crystal; space group; system; expt.; functional; remark; calculated smallest direct gap [eV]
magnesium metavanadate(010) surface; #12; 5.2 Å thick layer; -; DFT (PBEsol); -; 2.467
Al2SeS; P63mc; sheet, 1 layer; -; r2SCAN+D4; -; 3.076
chalcopyrite magnesium germanium arsenide; -; -; -; HSE06 hybrid DFT; -; 1.504
theta-aluminum oxide(001) surface; #12; 21.9 Å thick layer; bulk Al2O3 (α, R-3c): band gap = 8.8 eV (300 K); HSE06@PBE; -; 4.709
ordered Si0.5Sn0.5(0001) surface; #187; d_slab = 21.1 Å, hydrogen termination; -; DFT (PBEsol); doubtful: the gap is so narrow that the bands may be crossed or inverted; 0.095
indium(I) iodide; #63; -; -; HSE06@PBE; -; 1.821
zircon-type lutetium orthovanadate; #141; -; band gap = 3.8 eV (single crystal); HSE06 hybrid DFT; -; 4.479
Mg1 O6 Zn5(10-10) surface; #157; 4.9 Å thick layer; -; PBE+D3; -; 1.961
ordered ZnS0.75Se0.25; #156; -; -; revPBE; -; 1.787
icosahedral boron arsenide (B6As); -; -; B6As (R-3m): smallest direct gap = 3.46 eV (film, room-temperature spectroscopic ellipsometry); DFT-LDA; -; 2.669
Al2 In3 P4 Sb1(010) surface; #8; 8.2 Å thick layer; -; DFT (PBE); -; 1.293
Zn5S4Te; I-4m2; (100) surface, 7.8 Å film; -; HSEsol; doubtful: the cells may differ in a second way, such as a distortion that only some of them made, so their differences needn't come from the stated change; 2.365
boron nitride; #42; -; BN (hexagonal (h-BN), P63/mmc): smallest direct gap = 6.4 eV (film, 300 K, photocurrent spectroscopy); HSE06@PBE; -; 5.911
w-aluminum nitride; -; -; band gap = 6.28 eV (wurtzite, 300 K); HSE06@PBE; -; 5.536
ordered CdSe0.5Te0.5(11-20) surface; #160; 11.1 Å thick layer; -; HSE06@PBE; -; 1.884
Ga1 H1 Si1 Sr1(11-20) surface; #156; 8.4 Å thick layer; -; HSE06@PBE; -; 1.154